r2SCAN meta-GGA run on ordered Hf₀.₅Ti₀.₅N in R3̄m finished: atomic volume = 10.6 Å³ per atom
PET-OMat-S (machine-learned potential) run on Ni3 Pt1 Sc4 Se14 in R3̄m finished: atomic volume = 21.3 Å³ per atom
DFT (PBEsol) run on rhombohedral KO₃I in R3m finished: atomic volume = 17.0 Å³ per atom; vs expt.: KO3I (P1): volume = 17.78 Å³/atom (diffraction)
rev-vdW-DF2 run on S3 Sc2 in P3̄m1 finished: atomic volume = 21.3 Å³ per atom
MACE-MPA-0 (machine-learned potential) run on oP10-CrB₄ finished: atomic volume = 7.5 Å³ per atom; vs expt.: CrB4 (Immm): volume = 7.45 Å³/atom (diffraction)
mBEEF run on Ge2 Lu2 O7 in C2/m finished: atomic volume = 13.7 Å³ per atom; vs expt.: Ge2 Lu2 O7 (P41212): volume = 12.57 Å³/atom (diffraction)
SCAN run on SnGePb6 in P-42m finished: atomic volume = 37.8 Å³ per atom
PET-OMat-S (machine-learned potential) run on Ag1 La1 Mo2 O8 in I4̄ finished: atomic volume = 14.4 Å³ per atom
r²SCAN+rVV10 run on Ir1 Mn1 Ti1 Zn1 in F4̄3m finished: atomic volume = 14.2 Å³ per atom
HSE06 hybrid DFT run on Ti6O2N in P42/mnm finished: atomic volume = 12.0 Å³ per atom
HSE06+D3(BJ) run on C3 Nb1 Se6 Ta5 in Cm finished: atomic volume = 16.2 Å³ per atom
r2SCAN meta-GGA run on YIr3 in C2/m finished: atomic volume = 17.5 Å³ per atom
DFT (PBEsol) run on Ta6Ni7 in R-3m finished: atomic volume = 13.4 Å³ per atom
PET-OMat-S (machine-learned potential) run on Co1 Ga1 Pt1 Sc1 in F4̄3m finished: atomic volume = 15.1 Å³ per atom
Stillinger-Weber (force field) run on ordered HgS₀.₂₅Se₀.₂₅Te₀.₅ in P4̄m2 finished: atomic volume = 30.0 Å³ per atom
SevenNet-l3i5 (machine-learned potential) run on Hf2 N4 Zr3 in P3̄m1 finished: atomic volume = 13.4 Å³ per atom
r²SCAN+rVV10 run on Cu4 Ni7 Pd1 Sn4 in Pmmm finished: atomic volume = 13.1 Å³ per atom
DFT (PBEsol) run on Au1 Ru1 Ta1 in I4mm finished: atomic volume = 16.0 Å³ per atom
r²SCAN+D3(BJ) run on tetragonal BiOCl in P4/nmm finished: atomic volume = 18.6 Å³ per atom; vs expt.: volume = 18.59 Å³/atom (diffraction)
BEEF-vdW run on Ag1 Au2 in I4/mmm finished: atomic volume = 18.6 Å³ per atom
Stillinger-Weber (force field) run on Cd2 Hg1 S2 Se1 in Imm2 finished: atomic volume = 25.9 Å³ per atom
PET-MAD-S 1.6 (machine-learned potential) run on ordered Hf₀.₁₂₅Zr₀.₈₇₅Si in Cm finished: atomic volume = 17.6 Å³ per atom
DFT (PBEsol) run on ordered BeGe₀.₅Si₀.₅P₂ in I4̄ finished: atomic volume = 17.0 Å³ per atom
r2SCAN meta-GGA run on Ba2 S3 Y1 in C2/m finished: atomic volume = 28.1 Å³ per atom
r2SCAN meta-GGA run on Pd1 Pt8 in I4/mmm finished: atomic volume = 15.2 Å³ per atom
DFT (PBEsol) run on Be6 Hg2 Mg3 Te12 Zn1 in Cm finished: atomic volume = 27.1 Å³ per atom
r2SCAN meta-GGA run on Al1 Mg2 Na1 S4 in I4̄2m finished: atomic volume = 22.7 Å³ per atom
rVV10 run on ordered Hf₀.₅Zr₀.₅S₂ in C2/c finished: atomic volume = 22.9 Å³ per atom
MEAM (force field) run on Fe1 Mn1 in P3̄m1 finished: atomic volume = 12.0 Å³ per atom
DFT (PBEsol) run on Ba1 Cu1 Sc1 Se3 in P2₁/m finished: atomic volume = 24.1 Å³ per atom
r2SCAN meta-GGA run on Cd5 Pb3 S2 Se2 Te4 in Fmmm finished: atomic volume = 27.6 Å³ per atom
rev-vdW-DF2 run on BaO in P4/nmm finished: atomic volume = 20.1 Å³ per atom